First-principles data

At the r2SCAN+SOC level, a neutral Pd vacancy (8-fold site) in Pd8AuSn6 [R-3] (30-atom cell) shows a density of states within about 0.4 eV of the Fermi energy of 0.387 states/eV per atom. According to HSE06, a P atom occupying a C lattice site (site 1 of 2) in Zr₄NiC₃ [P6₃/mmc, no. 194] (substitution level 1/18) has a density of states within about 0.4 eV of the Fermi energy of 0.244 states/eV per atom. According to PBEsol, a Ge atom occupying a Sn lattice site in Heusler MnPd₂Sn (substitution level 1/8) has a density of states within about 0.4 eV of the Fermi energy of 0.481 states/eV per atom, a spin polarization around the Fermi energy of -20.55 %, a net μ_spin per cell of 32.79 μB and a largest local spin magnetic moment μ_spin of 3.975 μB. According to LDA, Ir₂Pt₆GeSi₇ [Pm, no. 6] has a density of states within about 0.4 eV of the Fermi energy of 0.221 states/eV per atom. At the WC level, TiVS2 [P-31m] shows a density of states within about 0.4 eV of the Fermi energy of 0.758 states/eV per atom. At the r2SCAN level, a neutral Zr vacancy in ZrTa₃Al₂C₂ [P3m1, no. 156] (32-atom host supercell) shows a density of states within about 0.4 eV of the Fermi energy of 0.306 states/eV per atom. According to HSE06, a neutral Fe-on-Co antisite (8-fold site) in Fe2Co3 [I4/mmm] (25-atom cell) has a density of states within about 0.4 eV of the Fermi energy of 0.245 states/eV per atom, a spin polarization around the Fermi energy of -10.94 %, a net μ_spin per cell of 58.24 μB and a largest local spin magnetic moment μ_spin of 3.194 μB. At the r2SCAN level, a neutral Zn-on-Pd antisite in Zr2PdZn2 [P4/mbm] (30-atom cell) shows a density of states within about 0.4 eV of the Fermi energy of 0.693 states/eV per atom. According to PBEsol, Mg₂Y₃ [P4/mmm, no. 123] has a density of states within about 0.4 eV of the Fermi energy of 1.187 states/eV per atom. At the TASK level, an Ag atom occupying a Zn lattice site (site 1 of 3) in Ca₂Zn₃Al [Cm, no. 8] (16.7% Ag doping) shows a density of states within about 0.4 eV of the Fermi energy of 0.378 states/eV per atom. According to r2SCAN+rVV10, a neutral Cu vacancy in Ni₂CuIn [I4̄m2, no. 119] (32-atom host supercell) has a density of states within about 0.4 eV of the Fermi energy of 0.768 states/eV per atom. At the r2SCAN+D3(BJ) level, a neutral S vacancy (site 6 of 8) in TaNb₂WS₈ [R3m, no. 160] (36-atom host supercell) shows a density of states within about 0.4 eV of the Fermi energy of 0.471 states/eV per atom. According to PBEsol, a neutral C interstitial defect in Zr₄FeGa [P4/mcc, no. 124] (24-atom host supercell) has a density of states within about 0.4 eV of the Fermi energy of 1.123 states/eV per atom. At the r2SCAN+rVV10 level, Zr2PdAl [P4/mmm] shows a density of states within about 0.4 eV of the Fermi energy of 0.708 states/eV per atom. At the LDA level, Sn substituting for In (site 2 of 6) in In6GaN2As5 [Cm] (1 in 18) shows a density of states within about 0.4 eV of the Fermi energy of 0.113 states/eV per atom. According to BLYP, a Sr atom occupying a Ba lattice site in BaCa₂Au₂ [Cmc2₁, no. 36] (substitution level 1/6) has a density of states within about 0.4 eV of the Fermi energy of 0.672 states/eV per atom. At the r2SCAN+D3(BJ) level, CaMg2InO [P4/mmm] shows a density of states within about 0.4 eV of the Fermi energy of 0.273 states/eV per atom. At the r2SCAN+SOC level, Ti₂Ni₂Sn [P4₂/mnm, no. 136] shows a density of states within about 0.4 eV of the Fermi energy of 0.534 states/eV per atom. At the r2SCAN level, a neutral Ta-on-W antisite (next to 1 Mo and 7 Ta) in Ta₅W₆Mo [Immm, no. 71] (24-atom host supercell) shows a density of states within about 0.4 eV of the Fermi energy of 0.639 states/eV per atom. At the r2SCAN level, a Nb atom occupying a Si lattice site in Cr3Si-type Mo₃Si (substitution level 1/8) shows a density of states within about 0.4 eV of the Fermi energy of 0.524 states/eV per atom. According to PBEsol, Sn₃Ge₂Si₇ [Cm, no. 8] has a density of states within about 0.4 eV of the Fermi energy of 0.135 states/eV per atom. At the r2SCAN level, LuMn6Sn6 [P6/mmm] shows a density of states within about 0.4 eV of the Fermi energy of 0.655 states/eV per atom, a spin polarization around the Fermi energy of -43.42 % and a largest local spin magnetic moment μ_spin of 3.767 μB. Measurements on it find an ordered moment of 2.14 μB (for Mn, 2 K, neutron diffraction). According to r2SCAN, a neutral Mn-on-Hf antisite in Hf₂MnNi₉ [P4/mmm, no. 123] (48-atom host supercell) has a density of states within about 0.4 eV of the Fermi energy of 0.540 states/eV per atom, a spin polarization around the Fermi energy of -28.99 %, a net μ_spin per cell of 28.23 μB and a largest local spin magnetic moment μ_spin of 3.885 μB. According to r2SCAN, a P atom occupying a C lattice site (site 2 of 3) in Sn₂Ge₇C₃ [Cm, no. 8] (substitution level 1/9) has a density of states within about 0.4 eV of the Fermi energy of 0.085 states/eV per atom.